Calculations on NaHClBr (space group Cm, monoclinic) with DFT-PBEsol yield a mean atomic volume of 26 A^3/atom.
Calculations on SnSi5 (space group P3m1, trigonal) with DFT-HSE06 yield an electron effective mass m* of 0.28 m_0.
With BLYP, we obtain for TaV2Pd9 (space group P-3m1, trigonal) (remark: doubtful: it includes the strain energy of another functional's geometry) a formation energy of -0.3 eV atom⁻¹.
With DFT-HSE06, we obtain for FrGe2F5 (space group I4/mmm) a mean atomic volume of 19 A^3/atom.
With DFT-PBEsol, we obtain for ZnTe (space group F-43m) (+4.5% shear strain between [110] and [001]) (remark: doubtful) a static k value of 12. As measured, unstrained ZnTe (F-43m) has a static permittivity of 10.1 (300 K).
Calculations on Ta4Mo (space group I4/m, tetragonal) with DFT-PBEsol (remark: without LO-TO splitting) yield a highest optical phonon frequency at Γ of 205 cm⁻¹.
Calculations on trifluorosilane (space group Cmc21, orthorhombic) (external pressure of 3 GPa) with SevenNet-0+D3(BJ) (machine-learned potential) yield a lowest Γ-point phonon frequency excluding acoustic modes (imaginary reported as negative) of 27.65 cm⁻¹.
With DFT-PBEsol, we obtain for ZrNbRuC (space group P63mc, hexagonal) a bulk elastic modulus of 222 GPa.
Calculations on Li2Pb2Se3 (space group C2/m, monoclinic) with DFT-HSE06 yield a computed bandgap of 1.2 eV.
Calculations on Na2AuCoO4 (space group Cm, monoclinic) ((100) in-plane biaxial strain of +1.5%, no out-of-plane cell relaxation) with HSE12s yield a computed bandgap of 4.0 eV.
With DFT-r2SCAN, we obtain for Zn3Ru (space group P63/mmc) a N(E) within ~0.2 eV of E_F of 0.395 states/eV per atom.
Calculations on WRh3Al4 (space group Pmmm, orthorhombic) with SevenNet-l3i5 (machine-learned potential) yield a mean atomic volume of 14 A^3/atom.
With GW (G0W0 from r²SCAN), we obtain for MgGa2Se4 (space group Fd-3m) a computed minimum direct energy gap of 1.681 eV. When MgGa2Se4 (defect chalcopyrite-like, tetragonal, I-4) is measured, the band gap is 2.96 eV (powder, 300 K, UV-Vis-NIR diffuse reflectance).
With rVV10, we obtain for Be2Br3Cl (space group P1) a mean atomic volume of 25 A^3/atom.
Calculations on Mg3HgS4 (space group P-43m, cubic) (external pressure of 2 GPa) with evGW@r²SCAN yield a computed minimum direct energy gap of 3.966 eV.
With DFT-r2SCAN, we obtain for TaIrGe (space group F-43m, cubic) an electron effective mass m* of 0.28 m_0.
Calculations on Cd3MgS2Te2 (space group P3m1) (at 6 GPa) with PET-MAD-S 1.6 (machine-learned potential) yield a lowest Γ-point phonon frequency excluding acoustic modes (imaginary reported as negative) of 22.51 cm⁻¹.
Calculations on Nb4Pd (space group C2/m, monoclinic) with mBEEF yield a N(E) within ~0.2 eV of E_F of 0.834 states/eV per atom.
Calculations on In3Al2P4Sb (space group R3m, rhombohedral) (under biaxial strain of +1.5% in the (0001) plane) with DFT-PBEsol yield a lowest Γ-point phonon frequency excluding acoustic modes (imaginary reported as negative) of 29.49 cm⁻¹.
Calculations on K2ZnPbO4 (space group P2/m) with GW (G0W0 from r²SCAN) yield a computed bandgap of 2.6 eV.
Calculations on Ti3AuN (space group Pm-3m, cubic) with DFT-PBEsol yield a total magnetic moment per atom of 0.1 μB per atom.
Calculations on MgInCu (space group P4/nmm, tetragonal) with DFT-PBEsol yield a lowest Γ-point phonon frequency excluding acoustic modes (imaginary reported as negative) of 34.04 cm⁻¹.
With DFT-PBEsol, we obtain for Al3NP2 (space group P63mc, hexagonal) a mean atomic volume of 17 A^3/atom.
Calculations on CsSiH2 (space group C2, monoclinic) with DFT-PBEsol yield a static k value of 6.
Calculations on AgLiCdSiS4 (space group I-4, tetragonal) with Hartree-Fock yield a G_Hill of 21.01 GPa, an isotropic Young's modulus in the Voigt–Reuss–Hill (VRH) scheme of 54.40 GPa, an elastic stiffness constant C11 of 70.78 GPa, an elastic stiffness constant C12 of 42.14 GPa and an elastic stiffness constant C13 of 31.09 GPa.
With AM05, we obtain for SrMg2In2 (space group I4/mmm, tetragonal) a mean atomic volume of 28 A^3/atom.
With SevenNet-l3i5 (machine-learned potential), we obtain for Ti2Pt2GeSi (space group P-4m2, tetragonal) a mean atomic volume of 17 A^3/atom.
Calculations on GaAs (space group P42/mnm) with Tersoff (force field) yield a mean atomic volume of 24 A^3/atom. When GaAs (F-43m) is measured, the volume is 22.59 Å³/atom (diffraction).
Calculations on Ti2NbW3N6 (space group R3, rhombohedral) with r²SCAN+SOC yield a mean atomic volume of 10 A^3/atom.
With r²SCAN+D3(BJ), we obtain for BiSbS2Br2 (space group P-1, triclinic) a computed bandgap of 1.7 eV.
With MACE-MPA-0 (machine-learned potential), we obtain for Nb5Ni (space group Cmmm) a bulk elastic modulus of 184 GPa.
Calculations on SnGe3C6 (space group I-4m2, tetragonal) with GFN1-xTB (tight binding) yield an elastic stiffness constant C33 of 337.6 GPa, an elastic stiffness constant C44 of 139.7 GPa, a polycrystalline Poisson's ratio ν (Hill average) of 0.252, a Vickers hardness (empirical model) of 17.41 GPa, a longitudinal sound velocity v_l (polycrystalline) of 7.588 km s⁻¹ and a speed of sound (shear waves, polycrystal) of 4.371 km s⁻¹.